r²SCAN+rVV10 run on CsInBi (P4/nmm, tetragonal) finished: V/N = 42 Å³ per atom
r2SCAN meta-GGA run on KCd6As4 (R-3m, rhombohedral) finished: V/N = 26 Å³ per atom
r²SCAN+rVV10 run on SrAu4Zn2 (I4/mmm, tetragonal) finished: V/N = 19 Å³ per atom
r²SCAN+rVV10 run on RbSnIBr2 (P4/mbm) finished: V/N = 39 Å³ per atom
DFT (PBEsol) run on CsBaAuHg3 (P3m1, trigonal) finished: V/N = 33 Å³ per atom
r²SCAN+rVV10 run on ordered LiBr0.75Cl0.25 (Pm-3m, cubic) finished: V/N = 19 Å³ per atom
r2SCAN meta-GGA run on Sc4NiPt3 (Im-3m, cubic) finished: V/N = 17 Å³ per atom
r²SCAN+rVV10 run on Zr3Sb (Pm-3n, cubic) finished: V/N = 22 Å³ per atom
r2SCAN meta-GGA run on Th2S (R-3m) finished: V/N = 28 Å³ per atom
r2SCAN meta-GGA run on PbLuCuSe2S (Pnma, orthorhombic) finished: V/N = 24 Å³ per atom
r2SCAN meta-GGA run on M'-LuTaO4 finished: V/N = 12 Å³ per atom; vs experiment: volume 11.92 Å³/atom (diffraction)
r²SCAN+rVV10 run on Zr2SiAsSe2 (P-4m2, tetragonal) finished: V/N = 19 Å³ per atom
r²SCAN+rVV10 run on Sr2Y5As5 (I4/mmm) finished: V/N = 29 Å³ per atom
r²SCAN+rVV10 run on Cs2GeTeSe2 (C2/m, monoclinic) finished: V/N = 39 Å³ per atom
r2SCAN meta-GGA run on ordered Sr0.5Ca0.5PdH2 (P4/mmm, tetragonal) finished: V/N = 13 Å³ per atom
r2SCAN meta-GGA run on KCuS (P4/nmm, tetragonal) finished: V/N = 20 Å³ per atom
r2SCAN meta-GGA run on NaCaHF2 (R-3m) finished: V/N = 15 Å³ per atom
r²SCAN+rVV10 run on CuTe2 (C2/m, monoclinic) finished: V/N = 24 Å³ per atom
rev-vdW-DF2 run on NaOH·H2O (Pc, monoclinic) finished: V/N = 9 Å³ per atom
r²SCAN+rVV10 run on HgPdCl6 (P-31c, trigonal) finished: V/N = 23 Å³ per atom
r2SCAN meta-GGA run on ZrF3 (P4/ncc, tetragonal) finished: V/N = 12 Å³ per atom
rev-vdW-DF2 run on Cd(OH)2 (P2_1, monoclinic) finished: V/N = 10 Å³ per atom; vs experiment: Cd(OH)2 (Cm): volume 9.85 Å³/atom (diffraction)
r²SCAN+rVV10 run on Nb2PdAl3 (P63/mmc) finished: V/N = 16 Å³ per atom
r²SCAN+rVV10 run on BaPtP (P-6m2, hexagonal) finished: V/N = 24 Å³ per atom